crystal, space group, case, functional, remark, result, measured
Cu2SnBr6 (copper tin bromide), -, "neutral bromine vacancy in a sheet, 36-atom host supercell", DFT-r2SCAN, -, E_vac − E_CBM 5.62 eV, -
Co3Si (cobalt silicide), "Pm-3m, no. 221", "(311)-oriented surface, slab thickness = 10.4 Å", DFT-PBEsol, -, density of states N(E) averaged over approximately EF ± 0.2 eV 1.337 states/eV per atom; degree of spin polarisation around EF -26.63 %; maximum site-projected spin moment 1.412 μ_B, -
Ta2NbIn2Se6 (tantalum niobium indium selenide), "C2, no. 5", "lead replacing tantalum, 1 in every 6 substituted", DFT-r2SCAN, "doubtful: the cells may differ in a second way, such as a distortion that only some of them made, so their differences needn't come from the stated change", substitutional energy 3.26 eV, -
intermetallic CsSnBi(10-10) slab, "P63mc, no. 186", slab thickness = 11.9 Å, DFT-r2SCAN, -, surface energy per unit area 0.41 J m-2, -
Nb3B2, P4/mbm, "Ga substituting for Nb (12-fold site), 1 in 18", DFT-r2SCAN, -, substitutional energy 0.76 eV, -
NiPdSe2 (nickel palladium selenide), "Pnnm, no. 58", -, DFT-r2SCAN, -, density of states N(E) averaged over approximately EF ± 0.4 eV 0.610 states/eV per atom; ΔH_mix relative to PdSe (P63/mmc) and NiSe (P63/mmc) 15.92 meV per atom, -
Hf4InC2Sb, -, "(11-20) film, about 8 Å thick (on the ordered crystal's own axes), with As for the outermost Sb", DFT-HSE06, -, computed band gap 0.00 eV, -
As1 Ga4 N1 P2(010) slab, "Cm, no. 8", slab thickness = 5.6 Å, DFT-r2SCAN, -, E_vac − E_CBM 4.62 eV, -
intermetallic ScIrAl2, "Cmcm, no. 63", -, SevenNet-0 (machine-learned potential), -, lowest optical phonon frequency at Γ (imaginary shown as negative) 57.46 cm^-1, -
KSc2F7, Cmmm, "Ti substituting for Sc, 25% Ti", MS0, -, net spin magnetic moment per cell 1 μ_B; maximum site-projected spin moment 0.925 μ_B, -
ScMnGe (scandium manganese germanide), "I4/mmm, no. 139", "(001)-oriented surface, slab thickness = 13.4 Å", mBEEF, doubtful: it includes the strain energy of another functional's geometry, surface energy per unit area 0.90 J m-2, -
orthorhombic LiInS2(100) slab, -, slab thickness = 13.8 Å, DFT (LDA), doubtful: it includes the strain energy of another functional's geometry, surface energy per unit area 0.61 J m-2, -
MnNi2Ga3, P4/mmm, "(101) surface, 10.5 Å film", DFT-PBEsol, -, surface energy per unit area 1.82 J m-2, -
intermetallic Zr3Pt2AuAl3, "P31m, no. 157", -, DFT-r2SCAN, -, lattice parameter along the a axis 6.844 Å; c-axis lattice parameter 4.002 Å, -
Bi2Fe4O9, Pbam, "As substituting for Bi, 1 in 4", DFT-PBEsol, "not the ground state; doubtful: the cells may be in different spin or electronic states, so their differences needn't come from the stated change", substitutional energy -0.65 eV, -
Cd1 Cl1 O2 Sb1, "P21/m, no. 11", -, CHGNet 0.3.0 (machine-learned potential), -, cell volume per atom 19.0 Å3/atom, -
Fe5Pt3PdNi, P4mm, "(110) surface, 3.8 Å film", SevenNet-l3i5 (machine-learned potential), -, surface energy per unit area 1.30 J m-2, -
AgGaP2S6, C2, "sheet, 1 layer", HSE06+D3, -, E_vac − E_CBM 4.04 eV, -
intermetallic CaZn2GaAl, -, "thin film exposing the (100) face, ~10 Å slab cut parallel to {100} of the tetragonal parent structure, with Cd occupying the outermost Al sites", DFT-PBEsol, -, density of states N(E) averaged over approximately EF ± 0.2 eV 0.503 states/eV per atom, -
Ta4Cr, -, "(100) film, about 7 Å thick ({210} on the underlying cubic axes)", SCAN+rVV10, -, work function 4.05 eV, -
intermetallic Ba2Ga3Sn5, "P-4m2, no. 115", "neutral tin vacancy (site 3 of 4), supercell size: 30 atoms, reference: pure elements", r²SCAN+SOC, doubtful: it includes the strain energy of another functional's geometry, ΔEf -0.08 eV, -
FeCo3, I4/mmm, "(100) surface, 8.7 Å film", DFT-r2SCAN, -, surface energy per unit area 2.51 J m-2, -
As1 P5, "Cm, no. 8", "nanosheet, 2 monolayers", rev-vdW-DF2, doubtful, ionization energy 5.04 eV, -
TaS2 (tantalum sulfide), "R-3m, no. 166", "niobium replacing tantalum, 1 in every 8 substituted", r²SCAN+D3(BJ), -, lattice parameter along the a axis 3.364 Å; c-axis lattice parameter 36.01 Å; average distance from the dopant site to its 6 nearest neighbors 2.478 Å; lattice volume change on a per-atom basis 0.005 %, -
Cd2ZnSe3 (cadmium zinc selenide), "Imm2, no. 44", "(010)-oriented surface, slab thickness = 6.3 Å", HSE12, -, computed band gap 2.65 eV, "bulk Cd2ZnSe3 (alloy, P63mc): band gap 1.99 eV (295 K, photoluminescence)"
C1 N1 Nb2(110) slab, "Cmc21, no. 36", slab thickness = 4.1 Å, DFT-HSE06, -, density of states N(E) averaged over approximately EF ± 0.2 eV 0.370 states/eV per atom, -
Y3ScO6, R-3, -, OFR2, -, strong-absorption onset (α = 10 μm⁻¹) 5.115 eV; power reflection coefficient at 589 nm 12.66 %; RI at 589 nm 2.104; absorption index k at 589 nm 0.000; RI at 193 nm 2.615; absorption index k at 193 nm 1.133, -
Mo6 P1 S7 Sr1, "P1, no. 1", dopants close together, DFT-HSE06, "doubtful: the cells may differ in a second way, such as a distortion that only some of them made, so their differences needn't come from the stated change", density of states N(E) averaged over approximately EF ± 0.4 eV 0.187 states/eV per atom, -
intermetallic VAl2Fe, "Fmmm, no. 69", -, DFT-r2SCAN, -, density of states N(E) averaged over approximately EF ± 0.4 eV 0.589 states/eV per atom; degree of spin polarisation around EF 11.57 %; maximum site-projected spin moment 2.377 μ_B, -
As2 Ir2 Se1 Te1, "P21, no. 4", -, DFT-HSE06, -, strong-absorption onset (α = 10 μm⁻¹) 2.587 eV; power reflection coefficient at 589 nm 38.21 %; RI at 589 nm 4.237; absorption index k at 589 nm 0.017; RI at 193 nm 2.130; absorption index k at 193 nm 2.639, -
ScZr4Se8 (scandium zirconium selenide), "R-3m, no. 166", "neutral native scandium interstitial, 26-atom host supercell", HSE12s, -, density of states N(E) averaged over approximately EF ± 0.4 eV 0.397 states/eV per atom, -
zinc blende GeC, "F-43m, no. 216", -, PET-OMAD-S (machine-learned potential), -, cell volume per atom 11.9 Å3/atom, -